According to AM05, Ga2CS (P-4m2, tetragonal) (remark: doubtful: it includes the strain energy of another functional's geometry) has a formation enthalpy of -0.1 eV per atom.
In the lab, Ba2NdRuO6 (P21/c) shows an ordered moment of 2.3 μB (powder, for Nd, 7 K, neutron diffraction). According to PBEsol+SOC, Ba2NdRuO6 (Fm-3m, cubic) (remark: doubtful: the run may have ended in a false, metastable or unconverged electronic or spin state) has an electronic DOS in a window of about ±0.2 eV centered on the Fermi energy of 0.836 states/eV per atom, a largest on-site spin moment of 0.926 μ_B and a maximum absolute local orbital moment of 0.277 μ_B.
According to r2SCAN, Ba2Pt2Pd2P3 (I-4m2, tetragonal) has a D_calc of 8.805 g/cm^3, a ⟨dNN⟩ of 2.628 Å, a lattice constant a of 4.330 Å, a unit cell dimension c of 19.53 Å and an average Ba-site bond length (15 nearest neighbors) of 3.301 Å.
According to r2SCAN, ordered RuAl1.5Ga0.5 (C2, monoclinic) has a ΘD (elastic) of 548.4 K.
Experiment gives BaO (Fm-3m) a band gap of 3.8 eV. According to r2SCAN, CsCl-type BaO (Pm-3m, cubic) (remark: doubtful) has a calculated energy band gap of 2.3 eV.
According to HSE06, Ag2AlBSe4 (I-4, tetragonal) has a formation enthalpy of -0.5 eV per atom.
According to SOGGA, La2NiGa10 (I4/mmm, tetragonal) has an electronic DOS in a window of about ±0.4 eV centered on the Fermi energy of 0.267 states/eV per atom.
At the PET-MAD-S 1.6+D3(BJ) (machine-learned potential) level, SnZnSe2 (P3m1, trigonal) shows a bulk modulus of 28 GPa.
According to PBEsol, Mn5FeAu2N2 (I4/mmm, tetragonal) has a formation enthalpy of -0.2 eV per atom.
At the r2SCAN+D3(BJ) level, C20H10N2 (P-1, triclinic) (at 1.5 GPa) shows an electron effective mass m* of 2.40 m0.
Measurements on Co4N (Pm-3m) find an ordered moment of 1.43 μB (film, for Co, 300 K, XMCD). According to MS-PBEl, Co4N (Pm-3m) (+1% uniaxial strain along [001]) has an electronic DOS in a window of about ±0.2 eV centered on the Fermi energy of 0.966 states/eV per atom, a spin polarization near EF of -76.75 % and a largest on-site spin moment of 2.034 μ_B.
Experiment gives unstrained GaTe (layered, C2/m) a band gap of 1.66 eV (300 K). According to HSE06, rock-salt GaTe (+1% uniaxial strain along [110], other dimensions held) has a calculated energy band gap of 0.0 eV.